Calculated properties

Formula	Space group	Case	Theory	Remark	Result	measured
zircon-type ScPO4	I41/amd	-	GGA-PBE	-	volumetric mass density 3.585 g/cc; average nearest-neighbour interatomic distance 1.659 Å; a 6.673 Å; unit-cell edge length c 5.822 Å; mean Sc-site bond distance (CN = 8) 2.227 Å	density 3.7 g/cm³ (tetragonal), a = 6.573, c = 5.792 Å (powder X-ray diffraction)
monoclinic TiZnTe₄	P2/m	-	LDA	doubtful: it includes the strain energy of another functional's geometry	formation energy per atom -0.3 eV per atom	-
SnSi2C3	P3m1	-2% biaxial strain in the (0001) plane	PET-OMAD-S (machine-learned potential)	-	strain energy 13.33 meV/atom; mean in-plane stress (negative in compression) -8.934 GPa	-
orthorhombic Al₄P₂AsSb	Pmm2	P = 8 GPa	GGA-PBEsol	-	first-shell Sb bond distance (max.) 2.540 Å; volume change -8.653 %	-
tetragonal AgCuBr₂	P4̄m2	-	LDA+U	-	calculated minimum direct energy gap 0.985 eV	-
tetragonal Pt₂AgZn	P4/mmm	-	GGA-PBE	-	volumetric mass density 15.01 g/cc; average nearest-neighbour interatomic distance 2.711 Å; a 2.862 Å; unit-cell edge length c 7.611 Å; mean Ag-site bond distance (CN = 12) 2.887 Å	-
Al3GaSe4	I422	at 3 GPa	GGA-PBEsol	-	DOS within ~0.2 eV of EF 0.065 states/eV per atom	-
monoclinic Si₅GeN₈	Pm	(001) biaxial strain, ε = +1%	GFN1-xTB (tight binding)	-	hole conductivity effective mass (directional harmonic mean) 1.837 m₀; strain energy 2.287 meV/atom; mean in-plane stress (negative in compression) 3.144 GPa	-
tetragonal CdMnTe₂	I4̄2d	-	HSE06	not the ground state	calculated band gap 1.5 eV	CdMnTe2 (alloy, F-43m): band gap 2.1 eV (293 K, optical absorption edge)
trigonal NbZrC₂	P3m1	-	GGA-PBEsol	-	formation energy per atom -0.2 eV per atom	-
monoclinic HfPtSe₂Te₂	Pm	-	optB88-vdW	-	V/N 27 A^3/atom	-
rhombohedral YInO₃	R3c	-	MACE-MPA-0 (machine-learned potential)	-	second-order elastic constant C44 59.18 GPa; polycrystalline Poisson's ratio ν (Hill average) 0.325; isotropic aggregate VP 6.120 km/s; isotropic aggregate VS 3.114 km/s; elastic Debye temperature θD 429.9 K	-
NaCl-type ZnS	-	-	PET-MAD-S 1.6 (machine-learned potential)	-	energy per atom referenced to form 1 in space group P63mc 310.2 meV/atom	-
Nb2WVO8	Cmm2	-	LDA	doubtful: it includes the strain energy of another functional's geometry	formation energy per atom -2.8 eV per atom	-
rhombohedral InGaS₂	R3m	-	PBE+D3(BJ)	-	volumetric mass density 4.362 g/cc; average nearest-neighbour interatomic distance 2.445 Å; a 3.728 Å; unit-cell edge length c 23.59 Å; mean S-site bond distance (CN = 3) 2.445 Å	-
orthorhombic NbMo₃Se₈	Pmm2	-	r²SCAN+D3(BJ)	-	a 3.345 Å; length of lattice vector b 12.86 Å; unit-cell edge length c 5.794 Å; volumetric mass density 6.748 g/cc; average nearest-neighbour interatomic distance 2.537 Å; shortest Mo–X distance (X in the first shell) 2.533 Å	-